First-principles data

Q: What does r2SCAN+rVV10 give for CdMg3S4 (space group Cmmm, orthorhombic)?
A: The shear modulus is 52 GPa and the Young's modulus is 129 GPa.

Q: What does r2SCAN meta-GGA give for K3O10W3 (space group Cmcm, orthorhombic)?
A: The shear modulus is 64 GPa and the Young's modulus is 161 GPa.

Task: estimate the r2SCAN+rVV10 result for Ba3Li3Lu2O9Sc (space group C222_1, orthorhombic).
Answer: shear modulus 64 GPa and Young's modulus 162 GPa

Task: estimate the r2SCAN meta-GGA result for Bi12O24PtRuY2 (space group P-1, triclinic).
Answer: shear modulus 28 GPa and Young's modulus 73 GPa

Q: What does r2SCAN+U give for Mo3Ni2O12 (space group C2/c, monoclinic)?
A: The shear modulus is 25 GPa and the Young's modulus is 62 GPa.

Task: estimate the r2SCAN meta-GGA result for Ti2AgO (space group P-3m1).
Answer: shear modulus 61 GPa and Young's modulus 161 GPa

Q: What does r2SCAN meta-GGA give for GeO6Ta2 (space group Cc, monoclinic)?
A: The shear modulus is 73 GPa and the Young's modulus is 186 GPa.

Task: estimate the r2SCAN meta-GGA result for CGeTa2 (space group P6_3/mmc, hexagonal).
Answer: shear modulus 114 GPa and Young's modulus 293 GPa

Q: What does r2SCAN meta-GGA give for Co2Ni8Pt5 (space group C2/m, monoclinic)?
A: The shear modulus is 88 GPa and the Young's modulus is 230 GPa.

Task: estimate the r2SCAN+rVV10 result for Cs2ZrSnTe4 (space group Pbcm).
Answer: shear modulus 17 GPa and Young's modulus 44 GPa

Task: estimate the r2SCAN meta-GGA result for FeSi (space group Pnma).
Answer: shear modulus 95 GPa and Young's modulus 238 GPa
Experiment gives FeSi (P213) a shear modulus of 116.5 GPa (ultrasonic interferometry with synchrotron X-rays) and a Young's modulus of 312 GPa (polycrystal, 273 K, flexural resonance).

Task: estimate the r2SCAN+rVV10 result for Mn3O10Re2 (space group R-3m, rhombohedral).
Answer: shear modulus 11 GPa and Young's modulus 29 GPa

Q: What does r2SCAN+rVV10 give for CsSc12Ga6Te12 (space group P-62m)?
A: The shear modulus is 18 GPa and the Young's modulus is 46 GPa.

Task: estimate the r2SCAN meta-GGA result for Lu2Mg3O6 (space group C2/c, monoclinic).
Answer: shear modulus 80 GPa and Young's modulus 198 GPa

Q: What does r2SCAN+rVV10 give for Li2SbAsO6 (space group R3)?
A: The shear modulus is 44 GPa and the Young's modulus is 115 GPa.

Q: What does r2SCAN meta-GGA give for BaNbF7 (space group Pa-3)?
A: The shear modulus is 26 GPa and the Young's modulus is 66 GPa.

Task: estimate the r2SCAN+rVV10 result for Ca5Ge2S4Se4Sr (space group Cm, monoclinic).
Answer: shear modulus 30 GPa and Young's modulus 75 GPa

Task: estimate the r2SCAN meta-GGA result for GeIrMg2 (space group P6_3/mmc, hexagonal).
Answer: shear modulus 65 GPa and Young's modulus 163 GPa

Q: What does r2SCAN meta-GGA give for AlCaLaO6Ti (space group Pc, monoclinic)?
A: The shear modulus is 112 GPa and the Young's modulus is 282 GPa.

Task: estimate the r2SCAN meta-GGA result for Bi2ZnO6 (space group P42/mnm).
Answer: shear modulus 60 GPa and Young's modulus 159 GPa

Q: What does r2SCAN meta-GGA give for Ca2TiO4 (space group Pbam)?
A: The shear modulus is 80 GPa and the Young's modulus is 202 GPa.

Task: estimate the r2SCAN+rVV10 result for PrS2Tl (space group R-3m, rhombohedral).
Answer: shear modulus 26 GPa and Young's modulus 66 GPa

Q: What does r2SCAN+rVV10 give for GeSi3 (space group I-42d, tetragonal)?
A: The shear modulus is 66 GPa and the Young's modulus is 160 GPa.

Q: What does r2SCAN meta-GGA give for Mn3FeCo4 (space group R-3m)?
A: The shear modulus is 113 GPa and the Young's modulus is 288 GPa.